{"compound": "triclinic O6PdPtSe2", "space_group": "#2", "method": "mBJ", "hole effective mass (harmonic mean over directions) [mₑ]": 2.735}
{"compound": "monoclinic As2In4NP", "space_group": "#6", "system": "In-site Zn (ZnIn) (site 1 of 4), 1 in 16", "method": "DFT (r2SCAN)", "lattice parameter a [Å]": 6.670, "b-axis lattice constant [Å]": 4.000, "c [Å]": 7.083, "average distance from the dopant site to its nearest neighbor [Å]": 1.998, "atomic volume change ΔΩ/Ω_0 [%]": -1.866}
{"compound": "rhombohedral KRhSe2", "space_group": "#166", "method": "rev-vdW-DF2", "remark": "doubtful: it includes the strain energy of another functional's geometry", "formation enthalpy [eV/atom]": -0.7}
{"compound": "orthorhombic Ga2PtZr(001) slab", "space_group": "#62", "system": "14.8 Å film", "method": "HSE12", "work function φ [eV]": 4.1}
{"compound": "tetragonal Cu2O5Sc2Se2Sr3", "space_group": "#139", "experimental value": "band gap = 2.9 eV", "method": "GW (G0W0@PBEsol)", "computed widest band gap in the vicinity of the Fermi level [eV]": 2.498, "computed gap between the highest occupied and lowest unoccupied levels [eV]": 2.498}
{"compound": "hexagonal GaNiPtSc", "space_group": "#186", "method": "DFT (PBEsol)", "remark": "without LO-TO splitting", "ω_max(Γ) [cm⁻¹]": 238}
{"compound": "PdSnS", "space_group": "P213", "system": "(001) surface, 12.2 Å film", "method": "PET-OMAD-S (machine-learned potential)", "E_surf [J m-2]": 0.8}
{"compound": "triclinic CoCu3Pt4", "space_group": "#1", "method": "DFT (r2SCAN)", "electronic density of states near the Fermi level (within about 0.4 eV) [states/eV per atom]": 0.711, "spin polarisation near the Fermi level [%]": -23.65, "largest local spin magnetic moment μ_spin [μ_B]": 2.148}
{"compound": "monoclinic C3Hf5Sn2", "space_group": "#12", "system": "C-site N (NC) (site 2 of 2), 1 in 9", "method": "PET-OMAD-S (machine-learned potential)", "energy of substitution [eV]": -1.8}
{"compound": "tetragonal AgCuGeHgSe4", "space_group": "#82", "system": "Hg-site Ga (GaHg), 1 in 4", "method": "DFT (r2SCAN)", "lattice parameter a [Å]": 5.895, "c [Å]": 11.34, "doped-site bond distance d_avg, averaged over the 4 nearest neighbours [Å]": 2.496, "atomic volume change ΔΩ/Ω_0 [%]": -0.772}
{"compound": "tetragonal Ta2V", "space_group": "#123", "method": "DFT (PBEsol)", "V/N [Å^3/atom]": 16}
{"compound": "monoclinic GeLi2S4Sn", "space_group": "#8", "system": "Sn-site Ga (GaSn), 1 in 4", "method": "DD-RSH-CAM", "remark": "doubtful: a hybrid seldom loses a moment, so this one has probably kept a false state from its start", "computed widest band gap in the vicinity of the Fermi level [eV]": 1.226, "computed gap between the highest occupied and lowest unoccupied levels [eV]": 0.000, "total magnetic moment per cell [μ_B]": 0.000, "largest local spin magnetic moment μ_spin [μ_B]": 0.000}
{"compound": "GeSi3", "space_group": "P3m1", "system": "Al substituting for Si (site 3 of 6), 1 in 24", "method": "MS0", "remark": "doubtful: it includes the strain energy of another functional's geometry", "energy of substitution [eV]": 0.9}
{"compound": "orthorhombic CuHfS3Tl(110) slab", "space_group": "#63", "system": "3.5 Å film", "method": "vdW-DF3-opt2", "E_vac − E_CBM [eV]": 4.6}
{"compound": "monoclinic Hg2Mg2SSe3", "space_group": "#6", "method": "hybrid DFT (HSE06)", "remark": "doubtful: it includes the strain energy of another functional's geometry", "alloy formation enthalpy from the Pmn21 parent compounds MgHgSe2 and MgHgS2 [meV per atom]": 14.35}
{"compound": "tetragonal Co3Fe4Pd(110) slab", "space_group": "#141", "system": "10.2 Å film", "method": "DFT (r2SCAN)", "E_surf [J m-2]": 2.2}